First-principles data

rev-vdW-DF2 predicts that Cs3In2I5 (C2/m) (remark: doubtful: it includes the strain energy of another functional's geometry) has a formation enthalpy of -1.35 eV per atom.

r2SCAN meta-GGA predicts that rhombohedral ordered Mg₀.₈Zn₀.₂Se (R3m) (at 3 GPa) has a dilatation ΔV/V of -5.052 %.

DFT-LDA gives ZrPd2Mg (P63/mmc) a DOS near E_F (about ±0.2 eV) of 0.638 states/eV per atom.

PET-OMat-S (machine-learned potential) gives cubic LiTiPtTl (F4̄3m) a lowest Γ-point phonon frequency excluding acoustic modes (imaginary reported as negative) of 133.7 cm^-1, an average lattice thermal conductivity at 300 K of 3.860 W/(m·K) and a direction-averaged lattice contribution to the thermal conductivity at 300 K with every element isotopically pure of 3.881 W/(m·K).

MACE-MPA-0 (machine-learned potential) gives Pd2AuSn (Fm-3m) (remark: without LO-TO splitting) a highest-frequency Γ mode without LO–TO splitting of 132 cm^-1.

r2SCAN meta-GGA predicts that tetragonal LiBa₂SbO (P4/mmm) has a formation enthalpy of -1.74 eV per atom.

r2SCAN meta-GGA gives inverse perovskite Ba₃PbO (Pm3̄m) (lattice parameters set to Ba₃SnO values) an average nearest-neighbor distance of 2.959 Å and an average Pb-site bond length (12 nearest neighbors) of 3.864 Å.

MACE-MPA-0 (machine-learned potential) predicts that orthorhombic Bi₂SO₆ (Ccce) has a lowest Γ-point phonon frequency excluding acoustic modes (imaginary reported as negative) of 51.36 cm^-1.

HSE06 hybrid DFT predicts that trigonal ordered Ge₀.₂₅Si₀.₇₅ (P3m1) (at 4 GPa) has a calculated lowest direct bandgap of 1.511 eV.

DFT-LDA gives Ga3Al2As2Sb3 (R3m) (remark: doubtful: the gap is so narrow that the bands may be inverted) a directionally averaged hole effective mass (harmonic mean) of 0.083 m₀.

PET-OMat-S (machine-learned potential) predicts that Li2CaThTe4 (P2/m) (remark: without LO-TO splitting) has a highest-frequency Γ mode without LO–TO splitting of 222 cm^-1.

optB86b-vdW predicts that rhombohedral RuPt (R3̄m) has a DOS near E_F (about ±0.2 eV) of 0.966 states/eV per atom and an average v_F of 5.308 10⁵ m/s.

HSE06 hybrid DFT gives tetragonal LaSiAl₃ (I4mm) a compression modulus of 80 GPa.

HISS predicts that pyrite-type SnO2 (Pa-3) has a lowest Γ-point phonon frequency excluding acoustic modes (imaginary reported as negative) of 127.2 cm^-1.

MACE-MPA-0 (machine-learned potential) predicts that cubic Au₇Sn (Fm3̄m) (remark: without LO-TO splitting) has a highest-frequency Γ mode without LO–TO splitting of 122 cm^-1.

PET-OMat-S (machine-learned potential) gives Sr8PtAu (C2/m) a volume per atom of 47.3 Å³ per atom.

r2SCAN meta-GGA gives rhombohedral MgHg₆Se₅Te₂ (R3m) (ε_biax = -0.8% in the (0001) plane) a lowest Γ-point phonon frequency excluding acoustic modes (imaginary reported as negative) of 13.33 cm^-1.

SOGGA11 gives Pb2SiGe3 (Imm2) (on the lattice of Sn2SiGe3) a DOS near E_F (about ±0.2 eV) of 0.245 states/eV per atom.

As measured, unstrained AlAs (F-43m) has a volume of 22.67 Å³/atom (diffraction). PET-OMat-S (machine-learned potential) gives zinc-blende AlAs (ε_biax = +1.5% in the (001) plane) a volume per atom of 23.9 Å³ per atom.

TASK gives monoclinic ScBS₃ (C2/m) a directionally averaged hole effective mass (harmonic mean) of 0.807 m₀.

HSE06 hybrid DFT gives tetragonal ordered Sc₀.₅Al₀.₅N (P4/mmm) (at 2 GPa) a calculated band gap of 1.79 eV.

HSE12 gives tetragonal Si₄CGe₃ (P4̄m2) a lowest Γ-point phonon frequency excluding acoustic modes (imaginary reported as negative) of 91.79 cm^-1.

r2SCAN meta-GGA predicts that trigonal MgZn₅Se₂Te₄ (P3m1) has an electron band mass of 0.18 m₀.

optB86b-vdW predicts that orthorhombic TiPt₄Al (Cmmm) (lattice parameters set to TiCu₄Al values) has a calculated band gap of 0.00 eV.

PBEsol on HSE06 bands+SOC predicts that rhombohedral ZnSiN₂ (R3m) has a one-third of the trace of the electron mobility tensor at 300 K of 790.4 cm² V⁻¹ s⁻¹, a 300 K electron mobility parallel to the basal plane of 930.8 cm² V⁻¹ s⁻¹, a c-axis electron mobility μ_n (300 K) of 509.7 cm² V⁻¹ s⁻¹, a hole mobility μ_h at 300 K (averaged over directions) of 49.57 cm² V⁻¹ s⁻¹, a μ_h,ab (300 K) of 68.76 cm² V⁻¹ s⁻¹ and a hole mobility μ_h along [001] at 300 K of 11.19 cm² V⁻¹ s⁻¹.

DFT (PBEsol) predicts that In2Al3GaAs4P2 (Cm) has a calculated lowest direct bandgap of 0.563 eV.

r2SCAN meta-GGA predicts that monoclinic ordered CdSe₀.₅S₀.₂₅Te₀.₂₅ (Pm) has a volume per atom of 29.4 Å³ per atom.

HSE06 hybrid DFT predicts that triclinic Ag₂ScGaSSe₃ (P1) has a theoretical density of 4.856 g/cm³, an average nearest-neighbor distance of 2.429 Å, a cell length a of 5.960 Å, a b-axis length of 5.965 Å, a c-axis length of 7.147 Å and a mean bond length at the Ga site for 4-fold coordination of 2.385 Å.

Experimentally, SiC (P3m1) has a volume of 10.34 Å³/atom (diffraction). PET-OMat-S (machine-learned potential) predicts that 15R-SiC (R3m) has a volume per atom of 10.5 Å³ per atom.

BLYP gives orthorhombic AgTaS₃ (Cmcm) (remark: doubtful: it includes the strain energy of another functional's geometry) a formation enthalpy of -0.65 eV per atom.

TM gives trigonal Sn₅Si₂C (P3m1) a volume per atom of 25.4 Å³ per atom.

PET-OMAD-S (machine-learned potential) gives cubic Zr₄PN₃ (Pm3̄m) a volume per atom of 13.5 Å³ per atom.